DFT results

Calculations on MgScS2 (R-3m) with PBEsol yield an electron-phonon resistivity at 300 K of 28.8 μΩ-cm. With PBEsol, we obtain for TiAg2BeS4 (I-42m) (uniaxial strain ∥ [100]: -1%) a lowest Γ-point phonon frequency excluding acoustic modes (imaginary reported as negative) of 45.71 cm^-1. With HSE06, we obtain for MoTa2Zr (P4/mmm) a heat of formation of -0.02 eV per atom. Calculations on PtAlGe (F-43m) with r2SCAN yield an a of 5.926 Å, a density of 9.405 g/cm³, an average distance from each atom to its closest neighbor of 2.566 Å and an average distance between Al and its 4 nearest neighbours of 2.566 Å. With rVV10, we obtain for GaBiSb2S6 (R3m) a heat of formation of -0.43 eV per atom. With r2SCAN+D3(BJ)-ATM, we obtain for Y2Ba2O5 (C2/m) (remark: doubtful: it includes the strain energy of another functional's geometry) a heat of formation of -3.40 eV per atom. Calculations on CuAgCoBr4 (I-4) with PBE0 yield a V/N of 29.4 Å3/atom. With mBJ, we obtain for InGa5P6 (R3) a me* of 0.22 mₑ. Calculations on Mo3CrV4 (Fmmm) with rev-vdW-DF2 yield an electronic density of states near the Fermi level (within about 0.2 eV) of 0.930 states/eV per atom. With AM05, we obtain for Cu2TeS (Cmc2_1) a heat of formation of 0.08 eV per atom. Calculations on GaCaGeH (P3m1) with HSE06 yield a heat of formation of -0.47 eV per atom. When Pd3Ti (Pm-3m) is measured, the volume is 13.94 Å³/atom (diffraction). With PBEsol, we obtain for L12 Pd3Ti a V/N of 14.5 Å3/atom. With HSE06, we obtain for Zn2Hg2SSe2Te (Pmm2) a theoretical band gap Eg of 0.79 eV. With HSE06, we obtain for CdZnPt2Sr (I-4m2) (in the SrPt2ZnIn lattice) an electronic density of states near the Fermi level (within about 0.2 eV) of 0.315 states/eV per atom. Calculations on VYO4 (Cmcm) with HSE06 (remark: doubtful: it includes the strain energy of another functional's geometry) yield a heat of formation of -3.13 eV per atom. Calculations on NbBiBa2O6 (R-3) (+2% isotropic strain within the (0001) plane) with r2SCAN yield an average high-frequency dielectric constant of 5.509, a direction-averaged n(0) of 2.347 and a double refraction (ne − no) of -0.035. With PBEsol, we obtain for MgAs2 (I4_122) a heat of formation of -0.30 eV per atom. Calculations on TiTaWAl (F-43m) with r2SCAN (remark: without LO-TO splitting) yield an ω_max(Γ) of 327 cm^-1. With LDA, we obtain for AlGa2InAs4 (I-4) (remark: without LO-TO splitting) an ω_max(Γ) of 347 cm^-1. Calculations on Cu3Co3La3CaLi2 (C2) with optB88-vdW (remark: doubtful: it includes the strain energy of another functional's geometry) yield a heat of formation of 0.01 eV per atom. When unstrained CoPdO2 (delafossite, R-3m) is measured, the highest zone-centre phonon is 730 cm⁻¹ (single crystal). With PET-OMat-S (machine-learned potential), we obtain for delafossite CoPdO2 (uniaxial strain ∥ [0001]: +1%) (remark: without LO-TO splitting) an ω_max(Γ) of 667 cm^-1. With PBEsol, we obtain for Ir2Mn (Cmmm) (uniaxial ε_[010] = +3.6%, ε⊥ = 0) a net magnetic moment μ of 0.78 μ_B/atom. With PBEsol, we obtain for CuRbCs4O2Se (P4/mmm) a bulk elastic modulus of 22 GPa. With MACE-MPA-0 (machine-learned potential), we obtain for PdInCu (P2_1/m) a lowest Γ-point phonon frequency excluding acoustic modes (imaginary reported as negative) of 73.90 cm^-1. With r2SCAN, we obtain for Au3W (Pmmm) (in the WPt3 lattice) an electronic density of states near the Fermi level (within about 0.2 eV) of 0.517 states/eV per atom, a Fermi-surface average of vF of 4.816 10⁵ m/s, a free-carrier plasma energy averaged over all directions of 5.250 eV and a mean ρ0 × λ over crystal directions of 10.88 10⁻¹⁶ Ω m². With HSE06, we obtain for RuMnNbTi (Cmm2) a theoretical band gap Eg of 0.00 eV. Calculations on PdNb3 (Pm-3n) with LDA yield a bulk elastic modulus of 216 GPa. Calculations on ScHg2AgSe3S (Cm) with PBEsol (remark: doubtful) yield a reciprocal of the direction-averaged inverse hole effective mass of 0.622 mₑ. With MACE-MPA-0+D3(BJ) (machine-learned potential), we obtain for MgHg6S2Se5 (R3m) a V/N of 28.1 Å3/atom. With r2SCAN, we obtain for Cu2Hf (I4/mmm) a V/N of 14.8 Å3/atom. With r2SCAN, we obtain for Ga6InP4Sb3 (Cm) a theoretical direct band gap of 0.401 eV. With HISS, we obtain for Mo3WNb4 (P4/mmm) a theoretical band gap Eg of 0.00 eV.